| crystal | space group | theory | result | lab value |
|---|---|---|---|---|
| half-Heusler LuNiSb | F-43m | Boltzmann equation in r2SCAN | relative coherence contribution to the lattice thermal conductivity at 300 K (BTE, r2SCAN) 0.49 %; κ<sub>L</sub> anisotropy (max/min) at 300 K from the r²SCAN phonon BTE 1.00; minimum principal component of κ<sub>ph</sub>(300 K) from the BTE at the r²SCAN level 11.22 W/mK; r2SCAN Boltzmann-equation mean phonon linewidth relative to frequency at 300 K 0.78 %; orientationally averaged κ<sub>lat</sub> at 300 K from r2SCAN 11.2 W/mK | thermal conductivity = 5.9 W/(m K) (polycrystal, 300 K, less the electrons' part, laser flash) |
| ScKTe<sub>2</sub> | #166 | Boltzmann equation in r2SCAN | relative coherence contribution to the lattice thermal conductivity at 300 K (BTE, r2SCAN) 3.04 %; κ<sub>L</sub> anisotropy (max/min) at 300 K from the r²SCAN phonon BTE 1.58; minimum principal component of κ<sub>ph</sub>(300 K) from the BTE at the r²SCAN level 2.44 W/mK; r2SCAN Boltzmann-equation mean phonon linewidth relative to frequency at 300 K 2.10 %; orientationally averaged κ<sub>lat</sub> at 300 K from r2SCAN 3.38 W/mK | - |
| AgZnGaS3 | Cm | Boltzmann equation in r2SCAN | relative coherence contribution to the lattice thermal conductivity at 300 K (BTE, r2SCAN) 2.78 %; r2SCAN anisotropy ratio (max/min) of the lattice thermal conductivity κ<sub>L</sub> at 300 K 1.43; smallest principal value of the lattice thermal conductivity tensor at 300 K calculated with the r²SCAN functional 2.60 W/mK; average frequency-normalised phonon broadening at 300 K at the r2SCAN level 2.8 %; orientation-averaged phonon thermal conductivity at 300 K from r²SCAN Boltzmann transport calculations 3.15 W/mK | - |
| perovskite gadolinium scandate | - | Boltzmann equation in r2SCAN | relative coherence contribution to the lattice thermal conductivity at 300 K (BTE, r2SCAN) 11.24 %; r2SCAN Boltzmann-equation mean phonon linewidth relative to frequency at 300 K 2.89 % | - |
| MgZn3O4 | Cm | Boltzmann equation in r2SCAN+rVV10 | relative coherence contribution to the lattice thermal conductivity at 300 K (BTE, r2SCAN) 0.63 %; κ<sub>L</sub> anisotropy (max/min) at 300 K from the r²SCAN phonon BTE 1.23; minimum principal component of κ<sub>ph</sub>(300 K) from the BTE at the r²SCAN level 25.60 W/mK; r2SCAN Boltzmann-equation mean phonon linewidth relative to frequency at 300 K 0.88 %; orientation-averaged phonon thermal conductivity at 300 K from r²SCAN Boltzmann transport calculations 27.88 W/mK; average lattice thermal conductivity at 300 K for a grain size of 20 nm (r2SCAN+rVV10) 7.35 W/mK | - |
| BaBPO5 | P3221 | Boltzmann equation in r2SCAN | relative coherence contribution to the lattice thermal conductivity at 300 K (BTE, r2SCAN) 12.77 %; κ<sub>L</sub> anisotropy (max/min) at 300 K from the r²SCAN phonon BTE 2.94; minimum principal component of κ<sub>ph</sub>(300 K) from the BTE at the r²SCAN level 1.59 W/mK; r2SCAN Boltzmann-equation mean phonon linewidth relative to frequency at 300 K 2.14 %; orientationally averaged κ<sub>lat</sub> at 300 K from r2SCAN 2.63 W/mK | - |
| Zn2Sn2Sb3P | C2 | Boltzmann equation in r2SCAN | relative coherence contribution to the lattice thermal conductivity at 300 K (BTE, r2SCAN) 0.55 %; κ<sub>L</sub> anisotropy (max/min) at 300 K from the r²SCAN phonon BTE 1.08; minimum principal component of κ<sub>ph</sub>(300 K) from the BTE at the r²SCAN level 9.98 W/mK; r2SCAN Boltzmann-equation mean phonon linewidth relative to frequency at 300 K 0.74 %; orientationally averaged κ<sub>lat</sub> at 300 K from r2SCAN 10.4 W/mK | - |
| delafossite ScAgO<sub>2</sub> | - | Boltzmann equation in r2SCAN | relative coherence contribution to the lattice thermal conductivity at 300 K (BTE, r2SCAN) 0.77 %; κ<sub>L</sub> anisotropy (max/min) at 300 K from the r²SCAN phonon BTE 1.31; minimum principal component of κ<sub>ph</sub>(300 K) from the BTE at the r²SCAN level 21.08 W/mK; r2SCAN Boltzmann-equation mean phonon linewidth relative to frequency at 300 K 3.30 %; orientationally averaged κ<sub>lat</sub> at 300 K from r2SCAN 23.2 W/mK | - |
| ordered ZnSe<sub>0.25</sub>S<sub>0.75</sub> | #160 | Boltzmann equation in r2SCAN | relative coherence contribution to the lattice thermal conductivity at 300 K (BTE, r2SCAN) 1.54 %; κ<sub>L</sub> anisotropy (max/min) at 300 K from the r²SCAN phonon BTE 1.13; minimum principal component of κ<sub>ph</sub>(300 K) from the BTE at the r²SCAN level 17.17 W/mK; r2SCAN Boltzmann-equation mean phonon linewidth relative to frequency at 300 K 1.69 %; orientation-averaged phonon thermal conductivity at 300 K from r²SCAN Boltzmann transport calculations 18.66 W/mK | - |
| ScSe<sub>2</sub> | #12 | Boltzmann equation in r2SCAN | relative coherence contribution to the lattice thermal conductivity at 300 K (BTE, r2SCAN) 2.21 %; κ<sub>L</sub> anisotropy (max/min) at 300 K from the r²SCAN phonon BTE 2.73; minimum principal component of κ<sub>ph</sub>(300 K) from the BTE at the r²SCAN level 2.80 W/mK; r2SCAN Boltzmann-equation mean phonon linewidth relative to frequency at 300 K 1.55 %; orientation-averaged phonon thermal conductivity at 300 K from r²SCAN Boltzmann transport calculations 5.76 W/mK; direction-averaged κ<sub>L</sub> (r2SCAN, 300 K, 50 nm grains) 3.3 W/mK | - |
| GaScO<sub>3</sub> | #62 | Boltzmann equation in r2SCAN | relative coherence contribution to the lattice thermal conductivity at 300 K (BTE, r2SCAN) 16.56 %; κ<sub>L</sub> anisotropy (max/min) at 300 K from the r²SCAN phonon BTE 1.12; minimum principal component of κ<sub>ph</sub>(300 K) from the BTE at the r²SCAN level 4.82 W/mK; r2SCAN Boltzmann-equation mean phonon linewidth relative to frequency at 300 K 3.11 %; orientation-averaged phonon thermal conductivity at 300 K from r²SCAN Boltzmann transport calculations 5.07 W/mK | - |
| CdGa10O16 | R3m | Boltzmann equation in r2SCAN | relative coherence contribution to the lattice thermal conductivity at 300 K (BTE, r2SCAN) 11.45 %; κ<sub>L</sub> anisotropy (max/min) at 300 K from the r²SCAN phonon BTE 1.34; minimum principal component of κ<sub>ph</sub>(300 K) from the BTE at the r²SCAN level 6.23 W/mK; r2SCAN Boltzmann-equation mean phonon linewidth relative to frequency at 300 K 2.10 %; orientation-averaged phonon thermal conductivity at 300 K from r²SCAN Boltzmann transport calculations 6.93 W/mK; direction-averaged κ<sub>L</sub> (r2SCAN, 300 K, 20 nm grains) 2.33 W/mK | - |